Compound  Symmetry  measured  Method  Remark  Net moment [μB per atom]
gallium vanadate  P3<sub>1</sub>21  -  r2SCAN+U  -  0.00
K<sub>2</sub>TeSe  P31m  -  HSE06+D3  -  0.00
HeSi  Fd-3m  -  DFT (r2SCAN)  -  0.00
Al<sub>2</sub>HgSi<sub>3</sub>As<sub>4</sub>  C2  -  r2SCAN+rVV10  -  0.00
PtRh<sub>5</sub>Hf<sub>2</sub>B  I4mm  -  DFT (r2SCAN)  -  0.00
aluminium arsenate  P-1  -  DFT (r2SCAN)  -  0.00
beta-NaFeO2-type magnesium tin nitride  -  -  DFT (r2SCAN)  -  0.00
MgCaLiNaP<sub>2</sub>  P3m1  -  DFT (r2SCAN)  -  0.00
Mg3HgS4  P-4m2  -  DFT (r2SCAN)  -  0.00
Li6SrCa6  Immm  -  DFT (r2SCAN)  -  0.00
Hf<sub>2</sub>KSbS<sub>6</sub>  P-31m  -  r2SCAN+rVV10  -  0.00
Cs4VSe4  I41/acd  -  DFT (r2SCAN)  the magnetic order is undecided  0.11
orthorhombic gadolinium nickelate  -  saturation moment per atom = 1.5 μB (powder, in a saturating field, 2 K, magnetization to 14 T)  DFT (r2SCAN)  the magnetic order is undecided  1.60
LaO(O2)  C2/m  -  r2SCAN+rVV10  -  0.00
FeSeS  Pmn2<sub>1</sub>  -  r2SCAN+rVV10  -  0.00
Ga<sub>8</sub>In<sub>4</sub>Zn<sub>2</sub>Li<sub>6</sub>Se<sub>12</sub>S<sub>5</sub>  P-3m1  -  r2SCAN+rVV10  -  0.00
WTiO<sub>5</sub>  I-4  -  r2SCAN+U  -  0.00
Cd<sub>2</sub>CuTlSb<sub>2</sub>Se<sub>4</sub>S<sub>2</sub>  I-4  -  DFT (r2SCAN)  -  0.00
KAg2SbS4  I222  -  DFT (r2SCAN)  -  0.00
ZnLa<sub>2</sub>BaTe<sub>4</sub>S  I4/mcm  -  DFT (r2SCAN)  -  0.00
HfSc<sub>2</sub>N<sub>3</sub>  P-3m1  -  DFT (r2SCAN)  -  0.00
Mn2Sb2O7  P31  -  r2SCAN+U  the magnetic order is undecided  0.00
Sb<sub>6</sub>Te<sub>2</sub>Se  R-3m  -  r2SCAN+rVV10  -  0.00
Al<sub>3</sub>CuCo  P4/nmm  -  DFT (r2SCAN)  -  0.00
zirconium titanate  I4<sub>1</sub>/a  -  r2SCAN+rVV10  -  0.00
Ir<sub>2</sub>NbB<sub>2</sub>  C2/m  -  DFT (r2SCAN)  -  0.00
1:2 ordered perovskite barium zinc tantalate  -  -  DFT (r2SCAN)  -  0.00
MnGeO<sub>4</sub>  Pmn2<sub>1</sub>  -  HSEsol  -  0.00
Zr<sub>11</sub>N<sub>12</sub>  P-3m1  -  DFT (r2SCAN)  -  0.00
KAcS2  R-3m  -  r2SCAN+rVV10  -  0.00
BiSc<sub>3</sub>As<sub>2</sub>  P-3m1  -  DFT (r2SCAN)  -  0.00
V<sub>3</sub>B<sub>4</sub>  P-4m2  -  DFT (r2SCAN)  -  0.00